Computed values

Cd₂HgZn₃Te₆ [P3m1] was studied in PET-OMat-S (machine-learned potential), where its volume equals 33 Å³ per atom.
SnGeO2 [P4mm] was studied in DFT (LDA), where its volume equals 15 Å³ per atom.
ordered BBr₀.₅I₂.₅ [Pm] (under 8 GPa) was studied in HSE06+D3, where its calculated band gap equals 2.5 eV.
stannite-type Cu₂CdSiTe₄ (+2% biaxial strain parallel to (110)) was studied in HISS+SOC, where its calculated smallest direct gap equals 1.326 eV, its energy relative to the unstrained cell equals 6.825 meV/atom and its mean in-plane stress, positive in tension equals 1.922 GPa.
Pt₅InGa [P4/mmm] was studied in DFT-r2SCAN, where its density equals 16.80 g/cm³, its mean distance to the nearest neighbour equals 2.613 Å, its lattice constant a equals 3.983 Å, its lattice constant c equals 7.228 Å and its mean distance from the Ga site to its 8 nearest neighbours equals 2.532 Å.
Within DFT-PBEsol, LaIr₃Rh₂ [P6/mmm] is found to have a density of states within about 0.2 eV of the Fermi level of 1.210 states/eV per atom, a shear modulus (Hill average) of 96.87 GPa, a Young's modulus (Hill average) of 254.8 GPa, an elastic constant C11 of 336.5 GPa, an elastic constant C12 of 172.5 GPa and an elastic constant C13 of 153.8 GPa.
ordered BiSBr₀.₅I₀.₂₅Cl₀.₂₅ [Fmm2] was studied in SevenNet-l3i5+D3(BJ) (machine-learned potential) (remark: doubtful: it relaxed to a cell whose proportions differ from the given one's by over 8%), where its formation energy equals -0.7 eV per atom.
MgSbSe₂I [C2/m] (under uniaxial strain of -0.8% in the [100] direction) was studied in DFT-PBEsol, where its energy relative to the unstrained cell equals 0.226 meV/atom and its uniaxial stress, positive in tension equals -0.336 GPa.
Within DFT-HSE06, NbIrCo2 [P4/mmm] (+1.6% biaxial strain in the (110) plane, other dimensions held) is found to have a density of states within about 0.2 eV of the Fermi level of 0.322 states/eV per atom, a mean Fermi velocity of 5.142 10⁵ m/s, an energy relative to the unstrained cell of 13.44 meV/atom and a mean in-plane stress, positive in tension of 10.26 GPa.
In experiments on unstrained FeGe (hexagonal, P6/mmm), the ordered moment is 1.7 μB (for Fe, neutron diffraction). Within WC, hexagonal iron germanide (under uniaxial strain of -3.6% in the [1-100] direction) is found to have a density of states within about 0.2 eV of the Fermi level of 0.800 states/eV per atom, a spin polarisation near the Fermi level of -51.90 % and a largest spin moment on one atom of 1.637 μB.
Within SCAN, SrLaAu₂P₂ [P-3m1] is found to have a density of states within about 0.2 eV of the Fermi level of 0.336 states/eV per atom.
Within DFT-HSE06, NbN [Fm-3m] is found to have a density of states within about 0.4 eV of the Fermi level of 0.353 states/eV per atom and a highest zone-centre vibration of the computed cell of 498.0 cm⁻¹.
Within MACE-MPA-0 (machine-learned potential), TaNbTi [Imma] (remark: without LO-TO splitting) is found to have a highest zone-center phonon frequency of 244 cm⁻¹.
Within DFT-r2SCAN, ordered Ba₀.₅Sr₀.₅SnN₂ [I-4] is found to have a hole mass (harmonic mean over directions) of 1.111 m_e and a highest zone-centre vibration of the computed cell of 675.9 cm⁻¹.
LiTcCl6 [C2/m] was studied in r²SCAN+rVV10 (remark: without LO-TO splitting), where its highest zone-center phonon frequency equals 368 cm⁻¹.
Cs₂SrPb₂Se₄ [C2/m] was studied in optPBE-vdW, where its calculated smallest direct gap equals 1.186 eV.
Lu₂SbTe [R3m] (using the Y₂SbTe cell parameters) was studied in DFT-HSE06, where its density of states within about 0.2 eV of the Fermi level equals 0.509 states/eV per atom and its mean Fermi velocity equals 4.066 10⁵ m/s.
Within DFT-PBEsol, PtPd2Si2 [P4/mbm] is found to have a volume of 14 Å³ per atom.
Within optB86b-vdW, LaAuSe2 [C2/m] (-1% biaxial strain in the (001) plane) is found to have an energy relative to the unstrained cell of 0.965 meV/atom and a mean in-plane stress, positive in tension of -0.501 GPa.
Experiment gives unstrained Cr3Si (Pm-3n) a volume of 11.81 Å³/atom (diffraction). Within DFT-r2SCAN, trichromium silicide [Fm-3m] (under uniaxial strain of +1.6% in the [001] direction) (remark: doubtful) is found to have a volume of 12 Å³ per atom.
NbCo₂Ga [I4/mmm] was studied in HSE03, where its density of states within about 0.4 eV of the Fermi level equals 0.319 states/eV per atom, its spin polarisation near the Fermi level equals -16.27 % and its largest spin moment on one atom equals 1.431 μB.
In experiments on Y2O3 (Ia-3), the volume is 14.87 Å³/atom (diffraction). Within DFT-PBEsol, Y2O3 [P63/mmc] is found to have a volume of 15 Å³ per atom.
Within DFT-PBEsol, HgCd₅S₃Se₃ [P3m1] (remark: doubtful: the gap is so narrow that the bands may be inverted) is found to have a mean electron effective mass of 0.04 electron masses.
Ba₂CN₂O [R-3m] was studied in DFT-r2SCAN, where its mean electron effective mass equals 0.88 electron masses.
Within DFT-r2SCAN, PdAgO₂ [Pmna] is found to have a volume of 13 Å³ per atom.
Within DFT-HSE06, Nb₃Sb [Pm-3n] (under 8 GPa) (remark: doubtful) is found to have a density of states within about 0.2 eV of the Fermi level of 0.210 states/eV per atom.
CaMg3La2 [P4/mmm] was studied in DFT-PBEsol, where its formation energy equals -0.1 eV per atom.
Mg₃Cd₃SeTe₅ [P3m1] was studied in PBEsol+D3, where its formation energy equals -0.6 eV per atom.
Sc2MnIr2Sn [P-3m1] was studied in DFT-HSE06, where its lowest optical phonon at the zone centre (negative if imaginary) equals 75.28 cm⁻¹.
Within HISS, InSn [P4/mmm] is found to have a density of states within about 0.2 eV of the Fermi level of 0.421 states/eV per atom and a mean Fermi velocity of 12.66 10⁵ m/s.
Within DFT-r2SCAN, InBr₂I [P6₃/mmc] is found to have a volume of 48 Å³ per atom.
Within DFT-PBEsol, HZnOF [Pnma] (+1.5% shear strain between [100] and [010]) is found to have a lowest optical phonon at the zone centre (negative if imaginary) of 64.02 cm⁻¹.